Simulation summary

Task: estimate the r2SCAN+rVV10 result for K$_{3}$TaS$_{4}$ (potassium tantalum sulfide) [Pnma].
Answer: calculated smallest direct gap including spin–orbit coupling (SOC) 3.06 eV

Task: estimate the r2SCAN meta-GGA result for RaGeF$_{6}$ [R$\bar{3}$].
Answer: calculated smallest direct gap including spin–orbit coupling (SOC) 7.06 eV

Task: estimate the r2SCAN meta-GGA result for RhSbSe$_{3}$ [Pnma].
Answer: calculated smallest direct gap including spin–orbit coupling (SOC) 0.88 eV

Task: estimate the r2SCAN+rVV10 result for LiTlAgBr$_{3}$ (lithium thallium silver bromide) [P2$_{1}$/m].
Answer: calculated smallest direct gap including spin–orbit coupling (SOC) 2.58 eV

When ZnSnO3 (R-3) is measured, the band gap is 3.7 eV (powder, optical absorption).
Q: What does r2SCAN meta-GGA give for ZnSnO$_{3}$ (zinc tin oxide) [R$\bar{3}$c]?
A: The calculated smallest direct gap including spin–orbit coupling (SOC) is 2.00 eV.

Task: estimate the r2SCAN+rVV10 result for CsAg2IBr2 [P21/m].
Answer: calculated smallest direct gap including spin–orbit coupling (SOC) 2.30 eV

Task: estimate the r2SCAN+rVV10 result for Ba$_{4}$Sb$_{2}$O [I4mm].
Answer: calculated smallest direct gap including spin–orbit coupling (SOC) 0.73 eV

Task: estimate the r2SCAN+rVV10 result for K$_{2}$Bi$_{2}$SnSe$_{6}$ (potassium bismuth tin selenide) [P$\bar{3}$1m].
Answer: calculated smallest direct gap including spin–orbit coupling (SOC) 1.16 eV

Task: estimate the r2SCAN meta-GGA result for Ra$_{3}$SeO$_{6}$ [R$\bar{3}$].
Answer: calculated smallest direct gap including spin–orbit coupling (SOC) 3.30 eV

Q: What does r2SCAN+rVV10 give for RbTlS (rubidium thallium sulfide) [Pnma]?
A: The calculated smallest direct gap including spin–orbit coupling (SOC) is 1.93 eV.

Task: estimate the r2SCAN+rVV10 result for C$_{16}$H$_{14}$Ag$_{4}$I$_{5}$N [Pc].
Answer: calculated smallest direct gap including spin–orbit coupling (SOC) 1.10 eV

Q: What does r2SCAN meta-GGA give for BaAc2ZnO5 [I4/mcm]?
A: The calculated smallest direct gap including spin–orbit coupling (SOC) is 4.00 eV.

Q: What does r2SCAN+rVV10 give for AuS2Br2 [P-1]?
A: The calculated smallest direct gap including spin–orbit coupling (SOC) is 0.84 eV.

Q: What does r2SCAN meta-GGA give for HgTiAs2O8 [C2/m]?
A: The calculated smallest direct gap including spin–orbit coupling (SOC) is 2.79 eV.

Task: estimate the r2SCAN+rVV10 result for C4H12FNO4Os [Aem2].
Answer: calculated smallest direct gap including spin–orbit coupling (SOC) 2.98 eV

Q: What does r2SCAN+rVV10 give for Sc$_{2}$Te$_{3}$ (scandium telluride) [P$\bar{3}$1c]?
A: The calculated smallest direct gap including spin–orbit coupling (SOC) is 0.29 eV.

Task: estimate the r2SCAN+rVV10 result for C$_{24}$H$_{16}$Cl$_{4}$Hg$_{2}$N$_{6}$ [P$\bar{1}$].
Answer: calculated smallest direct gap including spin–orbit coupling (SOC) 2.35 eV

Q: What does r2SCAN+rVV10 give for Ca$_{4}$Te$_{2}$SeS [P2/m]?
A: The calculated smallest direct gap including spin–orbit coupling (SOC) is 1.52 eV.

Q: What does r2SCAN meta-GGA give for Rb$_{2}$LiAuH$_{4}$ (rubidium lithium gold hydride) [Fddd]?
A: The calculated smallest direct gap including spin–orbit coupling (SOC) is 2.54 eV.

Q: What does r2SCAN+rVV10 give for Cs2SnAsH [P21/m]?
A: The calculated smallest direct gap including spin–orbit coupling (SOC) is 0.83 eV.

Task: estimate the r2SCAN+rVV10 result for K2TlInBr4 [P2/m].
Answer: calculated smallest direct gap including spin–orbit coupling (SOC) 2.92 eV

Q: What does r2SCAN+rVV10 give for SrSnSe$_{2}$ (strontium tin selenide) [Pmc2$_{1}$]?
A: The calculated smallest direct gap including spin–orbit coupling (SOC) is 0.60 eV.

Q: What does r2SCAN+rVV10 give for CsTl$_{2}$F$_{3}$ (cesium thallium fluoride) [Pmc2$_{1}$]?
A: The calculated smallest direct gap including spin–orbit coupling (SOC) is 2.70 eV.

Q: What does r2SCAN meta-GGA give for Ca$_{3}$Th$_{2}$ZrN$_{6}$ (calcium thorium zirconium nitride) [C2/m]?
A: The calculated smallest direct gap including spin–orbit coupling (SOC) is 1.22 eV.

Q: What does r2SCAN meta-GGA give for Ag$_{2}$HfB$_{2}$O$_{6}$ [C2/m]?
A: The calculated smallest direct gap including spin–orbit coupling (SOC) is 2.00 eV.

Task: estimate the r2SCAN meta-GGA result for K$_{2}$ReH$_{9}$ (potassium rhenium hydride) [P$\bar{6}$2m].
Answer: calculated smallest direct gap including spin–orbit coupling (SOC) 5.65 eV

Task: estimate the r2SCAN+rVV10 result for ZnSnBr$_{4}$ (zinc tin bromide) [C2/c].
Answer: calculated smallest direct gap including spin–orbit coupling (SOC) 3.11 eV

Task: estimate the r2SCAN meta-GGA result for Cs$_{5}$TlF$_{6}$ (cesium thallium fluoride) [C2/m].
Answer: calculated smallest direct gap including spin–orbit coupling (SOC) 4.90 eV

Q: What does r2SCAN+rVV10 give for C7H4N3OTl [P21/c]?
A: The calculated smallest direct gap including spin–orbit coupling (SOC) is 2.10 eV.

Task: estimate the r2SCAN+rVV10 result for Na$_{3}$Ba$_{2}$PaSe$_{6}$ (sodium barium protactinium selenide) [C2/m].
Answer: calculated smallest direct gap including spin–orbit coupling (SOC) 1.68 eV

Q: What does r2SCAN+rVV10 give for C3H9Cl2PPt [P21/c]?
A: The calculated smallest direct gap including spin–orbit coupling (SOC) is 2.77 eV.

Task: estimate the r2SCAN+rVV10 result for Rb$_{6}$BiSb (rubidium bismuth antimonide) [P$\bar{6}$m2].
Answer: calculated smallest direct gap including spin–orbit coupling (SOC) 0.12 eV